ordered Ta0.5Nb0.5N (P3m1, no. 156); PBEsol; volume 13 A^3/atom
erniggliite (Tl2As2SnS6), +1% axial strain in the [0001] direction; MACE-MPA-0 (machine-learned potential); volume 27 A^3/atom [experiment: unstrained Tl2As2SnS6 (P-3): volume = 25.17 Å³/atom (diffraction)]
YGaN2 (P3m1, no. 156); r2SCAN; volume 15 A^3/atom
GeTe (P63/mmc); LDA; volume 26 A^3/atom [experiment: GeTe (Fm-3m): volume = 26.81 Å³/atom (diffraction)]
KMgP (P4/nmm), -4.5% biaxial strain in the (110) plane; PBEsol; volume 23 A^3/atom
MnTe (P6_3/mmc, no. 194), +0.5% biaxial strain parallel to (11-20); PBEsol; volume 21 A^3/atom [experiment: unstrained MnTe (Fm-3m): volume = 26.73 Å³/atom (diffraction)]
WZrTe8 (P422, no. 89); PET-MAD-S 1.6 (machine-learned potential); volume 31 A^3/atom
Ruddlesden-Popper SnSr2O4 (I4/mmm, no. 139), -2% biaxial strain parallel to (001); PBEsol; volume 14 A^3/atom
SnCdTe2 (R3m); PBE+D3(BJ); volume 34 A^3/atom
ordered WGe0.2Si1.8 (Fmm2, no. 42), -1% biaxial strain parallel to (001); MACE-MPA-0 (machine-learned potential); volume 13 A^3/atom
ordered Hg0.5Zn0.5Te (R3m, no. 160); PBE; volume 33 A^3/atom
MoTaSb2Cl2 (P-6m2, no. 187); PBE+D3(BJ); volume 21 A^3/atom
MnInAlO4 (Imma); PBE+U; volume 12 A^3/atom
delta-WN, -1% biaxial strain parallel to (0001); LDA; volume 10 A^3/atom [experiment: unstrained WN (P-6m2): volume = 10.23 Å³/atom (diffraction)]
FeB-type HfSi; PBEsol; volume 17 A^3/atom [experiment: volume = 16.97 Å³/atom (diffraction)]
NiPdFe6 (P4/mmm, no. 123); PBEsol; volume 12 A^3/atom
AlCuRh (Imma, no. 74), under 12 GPa; PET-OMat-S (machine-learned potential); volume 13 A^3/atom
Co4NiAl5 (P4/m), -3.6% biaxial strain in the (001) plane; MEAM (force field); volume 11 A^3/atom
ordered In0.5Ga0.5N (R3m, no. 160); r2SCAN; volume 14 A^3/atom
KCuH2O2 (Amm2), at 6 GPa; PET-OMat-S (machine-learned potential); volume 11 A^3/atom
CsCl-type LiCl; SCAN; volume 17 A^3/atom [experiment: LiCl (Fm-3m): volume = 17.00 Å³/atom (diffraction)]
FeNi4CuS8 (F-43m, no. 216), +1% axial strain in the [111] direction; PBEsol; volume 15 A^3/atom
Ge2Sc2Te5 (P-3m1, no. 164); LDA; volume 27 A^3/atom
zinc-blende SiGe (F-43m), -1.6% biaxial strain in the (110) plane; PBEsol; volume 21 A^3/atom